Computed values

According to r²SCAN+U, BiMnVO5 (P-1) has a computed least direct gap of 2.19 eV and a computed band gap with spin-orbit coupling of 2.09 eV. In the lab, it shows a band gap of 1.8 eV (powder, diffuse reflectance).
According to r²SCAN with HSE06 band edges, a carbon-on-nitrogen substitution (C_{N}) in MgNH (P6/m) (site 6k at 0.08 0.35 0.5) has a zero phonon line (hole capture at charge -1) of 2.60 eV, a relaxation energy (hole capture at charge -1) of 0.83 eV, a mean phonon energy (hole capture at charge -1) of 71 meV, a lower bound on the Huang Rhys factor (hole capture at charge -1) of 11.6, a classical barrier to nonradiative capture (hole capture at charge -1) of 0.95 eV and an emission peak if radiative (hole capture at charge -1) of 1.77 eV.
At the r2SCAN level, a neutral vacant yttrium site (Va_{Y}) in intermetallic YIrAl (Pnma) (Y-rich) shows a unrelaxed formation energy of 4.02 eV and a change of net moment of 0.0 μB.
At the HSE06 level, a (10-10)-oriented surface of Sr3GaN3 (strontium gallium nitride) (P63/m) (top layer Sr, then N and Sr, from the bulk band edges) shows an ionization energy of 3.39 eV.
According to r2SCAN, a (100)-oriented surface of La3Ni2Ge4 (lanthanum nickel germanide) (C2/m) (top layer half a plane of La, then Ge and Ni) has a surface energy of 1.23 J/m2.
According to r²SCAN with HSE06 band edges, a vacant oxygen site (Va_{O}) in brannerite-type MgV2O6 (C2/m) (site 4i at 0.35 0 0.89) (remark: further charges may be stable) has a transition level above valence band (+2/+1) of 2.44 eV and a transition level below conduction band (+2/+1) of 1.72 eV.
According to r²SCAN+rVV10, a (110)-oriented surface of CsHg5Cl11 (cesium mercury chloride) (C2/m) (top layer Cl, then HgCl and, on the other side, top layer Cl, then Cl and Hg) has a mean surface energy of 0.19 J/m² and a mean tensile surface stress averaged over directions of 0.1 N/m.
According to HSE06, a random solid solution of ZrSi0.75Ge0.25O4 (I41/a) has a computed band gap with spin-orbit coupling of 5.96 eV, a computed least direct gap of 6.12 eV and a computed gap bowing of 0.21 eV.
At the r2SCAN level, a (14-50)-oriented surface of BaIrF6 (barium iridium fluoride) (R-3) (top layer F (out of BaIrF2), then half a plane of F, half a plane of F, BaIrF (out of BaIrF2) and 2 F) shows a filled surface states above valence top of 0.26 eV and a tensile surface stress averaged over directions of 0.4 N/m.
At the r2SCAN level, a (11-1)-oriented surface of Ag2NiCr2S6 (silver nickel chromium sulfide) (C2/m) (top layer S, then AgCr, from the bulk band edges) shows an electron affinity of 5.68 eV.
At the r2SCAN level, a dilute Cr dopant in BaNi2Si (barium nickel silicide) (Pmmn) (remark: it replaces Si) shows a heat of solution at saturation of 0.90 eV, a change of volume of 5.1 Å³ per solute atom and a solute moment of 2.9 μB.
At the r²SCAN+rVV10 with HSE06 band edges level, hydrogen in an interstitial position (H_{i}) in BaAgScSe3 (barium silver scandium selenide) (P21/m) shows an emission width at 300 K (electron capture at charge 0) of 0.34 eV.
According to r²SCAN+rVV10, a random alloy of Sb1.25In0.75S3 (Pnma) (remark: The cell didn't keep the structure that is given, since its atoms moved up to 1.2 Å from their sites, so its values are those of a distorted form) has a volume of 24.2 Å³/atom.
At the r²SCAN+rVV10 level, a (111)-oriented surface of ZnMn2Te4 (zinc manganese telluride) (Fd-3m) (top layer half a plane of Mn, then Zn) shows a moment within spheres of topmost atoms (Mn) of 4.33 μB.
At the r²SCAN with HSE06 band edges level, a nitrogen-on-oxygen substitution (N_{O}) in monoclinic Sr2SiO4 (site 4e at 0.29 0.0 0.57) shows a zero phonon line (electron capture at charge 0) of 3.35 eV, a relaxation energy (electron capture at charge 0) of 1.40 eV, a mean phonon energy (electron capture at charge 0) of 62 meV, a lower bound on the Huang Rhys factor (electron capture at charge 0) of 22.6, a classical barrier to nonradiative capture (electron capture at charge 0) of 0.69 eV and an emission peak if radiative (electron capture at charge 0) of 1.96 eV.
At the r²SCAN with HSE06 band edges level, a vacant oxygen site (Va_{O}) in BaV8O21 (barium vanadium oxide) (P-1) (site 2i at 0.32 0.69 0.74) (remark: further charges may be stable) shows a transition level above valence band (+2/+1) of 2.22 eV, a transition level below conduction band (+2/+1) of 0.19 eV and a transition level below conduction band (+1/0) of 0.05 eV.